Computed values

formula & space group & functional & result & experiment \\
\hline
Ge2 O3 & P2$_1$/c, no. 14 & LAK & orientationally averaged effective hole mass (harmonic average) 1.746 mₑ & - \\
Hg4 In1 Sr2 Tl1 & R$\bar{3}$m, no. 166 & MACE-MPA-0 (machine-learned potential) & Hill shear modulus 8.61 GPa; VRH-averaged elastic modulus E 23.50 GPa; elastic stiffness constant C$_{11}$ 44.41 GPa; elastic stiffness constant C$_{12}$ 22.78 GPa; elastic stiffness constant C$_{13}$ 19.25 GPa; elastic stiffness constant C$_{33}$ 47.58 GPa & - \\
cubic AgNbO$_3$ & - & DFT-PBEsol & effective mass of electrons 0.38 mₑ & - \\
Bi1 K1 O2 & R$\bar{3}$m, no. 166 & DFT-PBE & average volume per atom 18.0 Å^3/atom & Bi1 K1 O2 (C2/c): volume = 18.92 Å³/atom (diffraction) \\